We ran TPSS on Al2AsSb (R3m, #160) ((11-20) biaxial strain, ε = -2%) and found that its strain-induced change in total energy is 8.463 meV per atom and its mean in-plane normal stress in the tension-positive convention is -2.562 GPa.

When a two-dimensional crystal of SnTe is calculated with SevenNet-l3i5 (machine-learned potential), the minimum optical phonon frequency ω_min at the Γ point (imaginary modes negative) is 39.85 cm⁻¹.

We ran r2SCAN meta-GGA on MnPS3 (C2/m, #12) (+1.5% [010] uniaxial strain) and found that its theoretical direct band gap is 1.897 eV. Experiment gives unstrained MnPS3 (C2/m) a band gap of 3.0 eV.

When Na2La2O3Se (Imm2, #44) is calculated with PBE+D3(BJ), the volume is 21.5 A^3/atom.

When Al2PSb (P-4m2, #115) (+2.4% [100] uniaxial strain, lateral dimensions fixed) is calculated with PBE+D3, the minimum optical phonon frequency ω_min at the Γ point (imaginary modes negative) is 99.40 cm⁻¹.

When Ga5ScN6 (P3m1) is calculated with DFT (PBE), the density is 5.403 g/cm3, the average nearest-neighbor distance is 1.983 Å, the cell parameter a is 3.264 Å, the length of lattice vector c is 15.91 Å and the ⟨d_NN⟩ (Sc site, 4-fold coordination) is 2.058 Å.

When Ta2NbC3 (Immm, #71) (shear strain of +1.8% between the [100] and [010] directions) is calculated with DFT (PBE), the density of states within about 0.2 eV of the Fermi energy is 0.322 states/eV per atom, the strain-induced change in total energy is 1.906 meV per atom and the shear stress is 3.067 GPa.

We ran DFT (PBEsol) on Al3GaO6 (R3, #146) ((0001) biaxial strain, ε = -1%) and found that its theoretical E_gap is 4.95 eV. Experiment gives Al3GaO6 (alloy, R-3c) a band gap of 7.88 eV (film, XPS energy-loss onset).

When Ta4WTiC6 (C2/m, #12) ((100) biaxial strain, ε = +2.4%) is calculated with r2SCAN meta-GGA, the longest W–neighbour distance in the first coordination sphere is 2.267 Å and the ε_⊥ (normal to the (100) plane) is -1.603 %.

We ran DFT (PBE) on IrCS4 (P21/c, #14) (+0.75% [100] uniaxial strain) and found that its density of states within about 0.4 eV of the Fermi energy is 0.136 states/eV per atom.

When Pb2PdHgO4 (P4/mmm, #123) is calculated with SevenNet-0 (machine-learned potential), the minimum optical phonon frequency ω_min at the Γ point (imaginary modes negative) is -116.5 cm⁻¹.

When W3MoSe8 (Pmm2, #25) is calculated with PBE+D3(BJ), the volume is 19.8 A^3/atom.

We ran DFT (PBE) on In3Bi (Fm-3m, #225) (same cell size and shape as Li3Bi) and found that its minimum optical phonon frequency ω_min at the Γ point (imaginary modes negative) is 138.2 cm⁻¹.

We ran WC on CdS (P-6m2, #187) (remark: doubtful: it includes the strain energy of another functional's geometry) and found that its ΔE relative to the WZ phase is 288.9 meV per atom.

When MgCdZn2O4 (P3m1, #156) (P3m1 configuration, 20% heteroatomic pairs) is calculated with DFT (PBEsol), the volume is 12.9 A^3/atom.

We ran DFT (PBEsol) on Ag5CuSn2 (Pm, #6) (remark: doubtful: the k-mesh, or the interpolation on it, may be too coarse) and found that its density of states within about 0.2 eV of the Fermi energy is 0.256 states/eV per atom.

We ran PBE+U on Rb2Ni4Zn2O7 (P42/mnm, #136) and found that its formation energy per atom is -1.30 eV/atom.

We ran DFT-LDA on Fe3CoB2 (Fmm2, #42) ((010) biaxial strain, ε = +0.8%) and found that its density of states within about 0.2 eV of the Fermi energy is 0.779 states/eV per atom, its spin polarisation in the vicinity of the Fermi level is -1.31 %, its largest atomic spin magnetic moment is 1.601 μ_B, its strain-induced change in total energy is 1.767 meV per atom and its mean in-plane normal stress in the tension-positive convention is 4.304 GPa.

When Mg3F2Br4 (I4/mmm, #139) ((001) biaxial strain, ε = +1.2%) is calculated with HSE06@PBE, the theoretical direct band gap is 4.474 eV.

We ran DFT (PBE) on Ta3NbRu4 (I4/mmm) (+3.6% uniaxial strain along [001], other dimensions held) and found that its average nearest-neighbor distance is 2.757 Å, its shortest center-to-vertex distance in the Ru coordination polyhedron is 2.715 Å and its longest Ru–neighbour distance in the first coordination sphere is 3.286 Å.

When Ba2ZrPbO6 (P4/mmm, #123) is calculated with WC (remark: without LO-TO splitting), the maximum zone-center phonon frequency (no LO-TO splitting) is 734 cm⁻¹.

We ran DFT (PBEsol) on Ti3Co3Ge2Si (P-62m, #189) ((0001) biaxial strain, ε = -1%) and found that its largest atomic spin magnetic moment is 0.000 μ_B, its strain-induced change in total energy is 2.370 meV per atom and its mean in-plane normal stress in the tension-positive convention is -2.869 GPa.

When EuPdCdHg (F-43m) is calculated with DFT (PBEsol), the density is 11.01 g/cm3, the average nearest-neighbor distance is 3.036 Å, the cell parameter a is 7.011 Å and the ⟨d_NN⟩ (Hg site, 8-fold coordination) is 3.036 Å.

When a two-dimensional crystal of CuF2 is calculated with DFT (PBE), the m_h* (harmonic average over directions) is 1.861 m0 and the largest atomic spin magnetic moment is 0.709 μ_B.